r2SCAN+SOC run on Ga3AlP2Sb2 [P3m1, trigonal] finished: density of states within about 0.2 eV of the Fermi energy = 0.023 states/eV per atom
r²SCAN run on Ba2HfTaO6 [Fm-3m, cubic] finished: density of states within about 0.2 eV of the Fermi energy = 0.203 states/eV per atom
MGGAC run on BiGaO2S [P4mm, tetragonal] finished: computed band gap E_g = 1.96 eV
MACE-MPA-0 (machine-learned potential) run on Cu2ZrTe3 [C2/m], at 4 GPa finished: mean atomic volume = 23.3 Å³ per atom
WC run on NiZn3 [I4/mmm, tetragonal], in the unit cell of NiAu3 finished: density of states within about 0.2 eV of the Fermi energy = 0.429 states/eV per atom, ⟨v_F⟩ = 7.518 10⁵ m/s, largest on-site spin moment = 0.000 Bohr magnetons
r²SCAN run on SnTe2 [Fdd2, orthorhombic], in the unit cell of GeTe2 finished: ⟨d_NN⟩ = 2.793 Å, avg. NN distance at the Sn site (4 neighbors) = 2.992 Å
GGA-PBEsol run on VNbWC3 [I4mm], +0.5% uniaxial strain along [100] finished: density of states within about 0.2 eV of the Fermi energy = 0.481 states/eV per atom, strain-induced change in total energy = 0.345 meV per atom, applied uniaxial stress (σ > 0 for tension) = 2.273 GPa
GGA-PBEsol run on BaCaAu2Bi2 [P-3m1, trigonal] finished: computed band gap E_g = 0.00 eV
HSE run on ScO2 [C2/m, monoclinic], uniaxial [100] strain of -1.5% finished: largest O–ligand distance in the first coordination shell = 2.133 Å, average lateral strain = 0.537 %
EAM (force field) run on AuPd [I4_1/amd, tetragonal] finished: mean atomic volume = 15.8 Å³ per atom
PET-OMat-S (machine-learned potential) run on PdRh2Ga3 [P4/mmm, tetragonal] (remark: without LO-TO splitting) finished: maximum zone-center phonon frequency (no LO-TO splitting) = 215 1/cm
GGA-PBEsol run on Ge2Si3C3 [P3m1, trigonal], [11-20]–[1-100] shear strain: +3% (remark: without LO-TO splitting) finished: maximum zone-center phonon frequency (no LO-TO splitting) = 802 1/cm
r²SCAN run on Ti3Cu4 [I4/mmm, tetragonal], (001) biaxial strain, ε = +1% finished: mean atomic volume = 13.8 Å³ per atom [measured: unstrained Ti3Cu4 (I4/mmm): volume 13.86 Å³/atom (diffraction)]
rev-vdW-DF2 run on Ba2CoAuN [P4/mmm, tetragonal], P = 3 GPa finished: density of states within about 0.2 eV of the Fermi energy = 0.457 states/eV per atom
GGA-PBEsol run on SrAlSi [Cmcm, orthorhombic], in the unit cell of CaAlSi finished: computed band gap E_g = 0.00 eV [measured: unstrained SrAlSi (phase not stated): band gap 0 eV (a metal, no gap)]
HSE run on MnCoRhSn [Pmmm] (remark: doubtful: it relaxed to a cell whose proportions differ from the given one's by over 8%) finished: formation energy per atom = -0.47 eV atom⁻¹
r²SCAN run on SrIrZn2 [R3m] finished: a = 4.356 Å, lattice constant c = 16.12 Å, mass density = 7.724 g/cc, ⟨d_NN⟩ = 2.662 Å
DFT-LDA run on NbCu2Al3 [P4/mmm], on the lattice of NbPd2Al3 finished: density of states within about 0.2 eV of the Fermi energy = 0.418 states/eV per atom
GGA-PBEsol run on LaY4Au [P4/mmm, tetragonal] finished: compression modulus = 47 GPa
MACE-MPA-0+D3(BJ) (machine-learned potential) run on CdAlSbSe [R3m, rhombohedral], (0001) biaxial strain, ε = -3% finished: strain-induced change in total energy = 14.65 meV per atom, direction-averaged in-plane stress σ_ip (positive for tension) = -2.843 GPa
optB88-vdW run on NiRh2Zn3 [P4/mmm, tetragonal], in the unit cell of NiAu2Zn3 finished: computed band gap E_g = 0.00 eV
r2SCAN50+SOC run on HgZn4STe4 [R3m], +0.5% uniaxial strain along [1-100] finished: computed band gap E_g = 2.67 eV
HSE run on GaAl2NP2 [P3m1, trigonal] finished: computed lowest direct bandgap = 0.874 eV
vdW-DF-cx run on Mg2Hg3SeTe4 [R3m, rhombohedral] finished: computed band gap E_g = 0.00 eV